Calculated properties

1. AgZnSbO4 (space group #82): SevenNet-0 (machine-learned potential) Hill shear modulus 13.45 GPa, VRH Young's modulus 36.49 GPa, elastic modulus C11 64.40 GPa, elastic modulus C12 45.26 GPa, elastic modulus C13 34.98 GPa, elastic modulus C33 41.80 GPa
2. Ta-Co-Al compound Ta3Co3Al2 (space group #155): DFT-LDA (remark: doubtful: it includes the strain energy of another functional's geometry) ΔH_f -0.22 eV/atom
3. PZT 50/50 (space group #123): DFT (PBEsol) photon energy at which the absorption coefficient reaches 10 μm⁻¹ 2.973 eV, reflectivity R(λ = 589 nm) 26.43 %, optical constant n at 589 nm 3.116, k (589 nm) 0.007, optical constant n at 193 nm 2.286, k (193 nm) 1.986 [measured: PbZr0.5Ti0.5O3 (alloy, P4mm): refractive index = 2.54 (film, ellipsometry at 633 nm)]
4. strontium tin selenide Sr3SnSe (space group #221): AM05 Hill shear modulus 19.05 GPa, VRH Young's modulus 46.92 GPa, elastic modulus C11 78.80 GPa, elastic modulus C12 4.27 GPa, elastic modulus C44 11.73 GPa, Poisson's ratio (Hill) 0.231
5. C4H10N2O2 (space group Pnma), -0.8% biaxial strain in the (100) plane: r2SCAN+D3(BJ) theoretical E_g (direct) 4.858 eV
6. GaAlNSb (space group #8), Cm order with 50% unlike pairs: DFT (r2SCAN) ΔH_f -0.30 eV/atom
7. tantalum phosphide (space group #109), +3% biaxial strain in the (100) plane: MACE-MPA-0 (machine-learned potential) cell volume per atom 16.1 Å^3/atom
8. Ga4Al2N5Sb (space group #8): PET-OMAD-S (machine-learned potential) (remark: doubtful: it relaxed to a cell whose proportions differ from the given one's by over 8%) cell volume per atom 13.3 Å^3/atom
9. barium scandium sulfide Ba2Sc2S5 (space group #46): BLYP (remark: doubtful: it includes the strain energy of another functional's geometry) ΔH_f -2.26 eV/atom
10. TiAgCu2 (space group Pmm2), on the lattice of CoAgCu2: DFT (PBEsol) theoretical band gap 0.00 eV
11. V-Co-Al compound VCo4Al3 (space group #123): MACE-MPA-0 (machine-learned potential) Hill shear modulus 68.92 GPa, VRH Young's modulus 183.2 GPa, elastic modulus C11 256.4 GPa, elastic modulus C12 133.8 GPa, elastic modulus C13 163.2 GPa, elastic modulus C33 188.9 GPa
12. bismuth niobium oxide Bi3NbO7 (space group #20), +2.4% biaxial strain in the (010) plane, other dimensions held: hybrid DFT (HSE06) theoretical band gap 3.05 eV
13. Ba2BiSbO6 (space group R-3), +1% biaxial strain in the (0001) plane: hybrid DFT (HSE06) theoretical E_g (direct) 3.954 eV, median optical transition energy 8.933 eV, strain energy E_s 2.033 meV atom⁻¹, half-trace of the in-plane stress tensor (compression negative) 2.278 GPa
14. FeAuSb4 (space group P2/m), -1.5% biaxial strain in the (001) plane: PBEsol+DMFT largest local d moment surviving at long times in the paramagnet 0.386 μB, max. instantaneous d moment 1.666 μB, m*/m_band 1.328
15. Ni-In-Bi compound Ni3In2Bi (space group #194): MACE-MPA-0 (machine-learned potential) Hill shear modulus 40.19 GPa, VRH Young's modulus 105.0 GPa, Γ-point frequency of the computational cell's topmost phonon branch 216.5 cm^-1, energy relative to the P-6m2 ordering 7.366 meV atom⁻¹, Poisson's ratio (Hill) 0.306, v_L (polycrystal) 3.934 km/s
16. Mg3HgTi4N8 (space group P1): PET-MAD-S 1.6 (machine-learned potential) bulk elastic modulus 136 GPa